DFT results

With AM05, we obtain for CoAlO₃ (R-3, rhombohedral) (at 9 GPa) an electron band mass of 1.69 mₑ.

Calculations on TaTi₄C₅ (R-3m, rhombohedral) (+3% axial strain along [0001] at fixed cross-section) with r2SCAN yield a N(E) within ~0.2 eV of EF of 0.213 states/eV per atom, an E_strained − E_unstrained of 14.99 meV atom⁻¹ and a uniaxial tensile stress (negative in compression) of 15.42 GPa.

With r2SCAN, we obtain for CoNi4Si10 (I4/m) (+1% biaxial strain in the (001) plane) (remark: doubtful) an E_strained − E_unstrained of 1.620 meV atom⁻¹.

Experimentally, SiO2 (P42/mnm) at ambient pressure has an optical gap of 8.75 eV (single crystal, 290 K, optical absorption threshold). With HSE06@PBE, we obtain for silica (P4₁2₁2, tetragonal) (at 6 GPa) a calculated Eg^dir of 7.838 eV.

Calculations on FeCoF₂Cl₂ (Cmmm, orthorhombic) with PBEsol yield a net spin moment of 0.25 μB/atom.

Calculations on indium arsenate (P3₁21, trigonal) with SevenNet-0+D3(BJ) (machine-learned potential) yield a Hill shear modulus of 8.19 GPa, an aggregate Young's modulus Y (VRH) of 21.90 GPa, a C11 of 28.67 GPa, a C12 of 16.05 GPa, a C13 of 14.08 GPa and a C33 of 65.46 GPa.

With PET-OMat-S+D3(BJ) (machine-learned potential), we obtain for CdHgS2 (P3m1) a Hill shear modulus of 15.29 GPa, an aggregate Young's modulus Y (VRH) of 42.10 GPa, a C11 of 78.38 GPa, a C12 of 50.43 GPa, a C13 of 41.76 GPa and a C33 of 88.48 GPa.

With PBEsol, we obtain for HfZrN2 (P-6m2) (P-6m2 order with 50% unlike pairs) a unit-cell parameter a of 3.142 Å, a unit-cell edge length c of 21.65 Å, a ρ_calc of 10.68 g cm⁻³ and a mean nearest-neighbour (NN) spacing of 2.256 Å.

Calculations on Hf₂Ti₆CN₃ (C2/m, monoclinic) (-1.5% [100] uniaxial strain) with r2SCAN yield a cell volume per atom of 13.2 Å³ per atom.

With r2SCAN, we obtain for MgVAsO₆ (Cm, monoclinic) a smallest first-neighbour distance of arsenic of 1.651 Å and a first-shell As bond distance (max.) of 1.867 Å.

Calculations on ScMnCo (Amm2, orthorhombic) with MACE-MPA-0 (machine-learned potential) yield a cell volume per atom of 13.9 Å³ per atom.

As measured, CdSe (sphalerite, F-43m) at ambient pressure has a band gap of 1.7 eV (300 K, direct). Calculations on zincblende cadmium selenide (at 6 GPa) with r2SCAN yield a calculated band-gap energy of 1.23 eV.